Simulation summary

- orthorhombic MgZn2SeTe2 in Imm2, applied [100]–[010] shear of +4.5%: MN15 theoretical smallest direct gap 3.451 eV
- orthorhombic Y2NiAg in Amm2: PET-OMat-S (machine-learned potential) energy of formation -0.35 eV/atom
- orthorhombic MoP (molybdenum monophosphide) in Cmcm: PET-MAD-S 1.6 (machine-learned potential) volume 13.8 Å³/atom; vs lab value: MoP (P-6m2): volume 14.35 Å³/atom (diffraction)
- orthorhombic CaYSn2 in Amm2: TPSS density of states within about 0.2 eV of the Fermi level 0.625 states/eV per atom, mean Fermi velocity 3.910 10⁵ m/s
- InSe in C2/m, -1.5% uniaxial strain along [001]: r2SCAN+D3(BJ) (remark: doubtful: it relaxed to a cell whose proportions differ from the given one's by over 8%) energy relative to the unstrained cell 0.195 meV/atom, uniaxial stress, positive in tension -0.157 GPa
- cubic ordered K0.5Li1.5O in Pn-3m: GGA-PBEsol volume 12.9 Å³/atom
- tetragonal MgAu2Sn in P4/mmm: SevenNet-l3i5 (machine-learned potential) volume 20.0 Å³/atom
- cubic Rb4AuCl3 in Pm-3m, in the unit cell of K4AuCl3: EV93 theoretical smallest direct gap 3.831 eV